SevenNet-l3i5 (machine-learned potential) predicts that Mo4Al3Pt (No. 42) has a volume per atom of 15.5 Å³/atom.
PBEsol gives In2SnS (I-42d) (+0.75% biaxial strain in the (001) plane) a volume per atom of 30.7 Å³/atom.
LDA gives Co2SnPb3 (Fmm2) a volume per atom of 18.8 Å³/atom.
r²SCAN gives ordered Cd0.25Hg0.25Zn0.5S (No. 8) (at 6 GPa) a volume per atom of 20.8 Å³/atom.
HSE06 gives NdTaSbO (No. 129) a volume per atom of 20.8 Å³/atom.
LDA predicts that Ag5F4Br (No. 87) has a volume per atom of 15.0 Å³/atom.
Hartree-Fock predicts that Ga2In3As3Sb2 (Imm2) has a volume per atom of 29.6 Å³/atom.
Hartree-Fock predicts that NaRhO2 (R3m) has a volume per atom of 11.2 Å³/atom. Experiment gives NaRhO2 (R-3m) a volume of 10.75 Å³/atom (diffraction).
r²SCAN predicts that ordered Cd0.5Hg0.5SbAs (No. 6) has a volume per atom of 27.1 Å³/atom.
LDA predicts that K2Te (No. 129) has a volume per atom of 37.3 Å³/atom. In the lab, K2Te (Fm-3m) shows a volume of 46.50 Å³/atom (diffraction).
MACE-MPA-0 (machine-learned potential) predicts that NbPtSi (P4/nmm) has a volume per atom of 15.6 Å³/atom. Measurements on NbPtSi (Pnma) find a volume of 15.00 Å³/atom (diffraction).
r²SCAN predicts that LaCr2SiGeC (No. 99) has a volume per atom of 15.4 Å³/atom.
vdW-DF-cx predicts that RbNaPdC2 (No. 156) has a volume per atom of 23.1 Å³/atom.
r²SCAN predicts that CaSc2Ni3 (No. 123) has a volume per atom of 16.9 Å³/atom.
HSE06 gives V2Se5 (No. 15) (remark: doubtful) a volume per atom of 21.8 Å³/atom.
r²SCAN gives MnIr3 (No. 10) a volume per atom of 14.1 Å³/atom.
r²SCAN gives Ti8LiPtCu2 (C2/m) a volume per atom of 15.6 Å³/atom.
PBEsol predicts that Mo2RhCu (P4/mmm) has a volume per atom of 13.8 Å³/atom.
HSE06+D3(BJ) predicts that ordered PtS1.5Te0.5 (No. 156) (+3% biaxial strain in the (0001) plane) has a volume per atom of 18.4 Å³/atom.
PBEsol predicts that HfB (No. 11) has a volume per atom of 12.7 Å³/atom.
LDA predicts that InAlBP3 (No. 31) has a volume per atom of 18.0 Å³/atom.
rVV10 gives ordered W0.5Mo0.5Se2 (No. 8) (at 4 GPa) a volume per atom of 19.9 Å³/atom.
PBEsol gives ordered ZnZr0.5Ti0.5O3 (No. 146) a volume per atom of 10.9 Å³/atom.
r²SCAN gives HfPt2 (I4/mmm) a volume per atom of 17.2 Å³/atom.
PET-OMat-S (machine-learned potential) gives K2TlIn3Br6 (No. 5) a volume per atom of 37.9 Å³/atom.
PET-OMAD-S (machine-learned potential) gives Ag3Tl2BiO6 (No. 12) (+1.6% biaxial strain in the (100) plane) a volume per atom of 16.9 Å³/atom.
LDA gives Ag2HgSiS2Se2 (No. 42) a volume per atom of 22.7 Å³/atom.
r²SCAN gives YInSbAsO8 (No. 119) a volume per atom of 13.3 Å³/atom.
PET-MAD-S 1.6 (machine-learned potential) predicts that CsCl-type FeSi has a volume per atom of 10.1 Å³/atom.
r²SCAN predicts that LiCu2VSe4 (No. 111) has a volume per atom of 23.8 Å³/atom.
LDA predicts that InGa3Al2Sb6 (No. 25) has a volume per atom of 29.1 Å³/atom.
HSE06 predicts that Ag4Cd (No. 71) has a volume per atom of 18.3 Å³/atom.